First-principles data

[DFT (PBEsol)] Al2In2NP3 (#8): formation energy = -0.31 eV atom⁻¹
[DFT (LDA)] NaBaP (P-62m): m_h* (harmonic average over directions) = 0.275 m0
[DFT (PBEsol)] Au2CuZn4 (R-3m): density of electronic states g(E) within roughly 0.2 eV on either side of the Fermi level = 0.274 states/eV per atom
[DFT (r2SCAN)] fergusonite yttrium orthoniobate (#15): mass density = 5.527 g/cm³, ⟨d_NN⟩ = 1.952 Å, cell parameter a = 7.084 Å, b = 10.98 Å, unit-cell parameter c = 5.093 Å, angle β between the conventional lattice vectors a and c = 131.8 deg [experiment: density 5.57 g/cm³ (β-fergusonite, calculated from cell), a = 7.645, b = 10.999, c = 5.317 Å (structure refinement by Weitzel & Schröcke, on the paper's own axes)]
[hybrid DFT (HSE06)] Cu3GeLa4 (#25): average volume per atom = 26.0 Å^3/atom
[vdW-DF-cx] HfAl5 (Cmmm): average volume per atom = 16.9 Å^3/atom
[PBE0-1/3] AlBP2 (#156): computed minimum direct band gap = 3.327 eV
[M06-SX] In2Rh (#140): computed E_g = 0.00 eV
[DFT (r2SCAN)] BaCu3O5Sr (#38), ε_biax = -1% in the (001) plane (remark: without LO-TO splitting): maximum zone-center phonon frequency (no LO-TO splitting) = 589 cm^-1
[PET-MAD-S 1.6 (machine-learned potential)] Al3GaN3P (#8): Hill shear modulus = 87.11 GPa, VRH Young's modulus = 220.4 GPa, Poisson's ratio ν_H in the Hill approximation = 0.265, estimated Vickers hardness (empirical correlation) = 13.15 GPa, longitudinal wave speed c_L in a polycrystal = 8.670 km/s, v_t (polycrystal) = 4.904 km/s
[hybrid DFT (HSE06)] Al3NSb2 (I-4m2): lowest zone-center optical phonon frequency (negative if imaginary) = 52.26 cm^-1
[DFT (r2SCAN)] PbSeSnTe (#5): formation energy = -0.44 eV atom⁻¹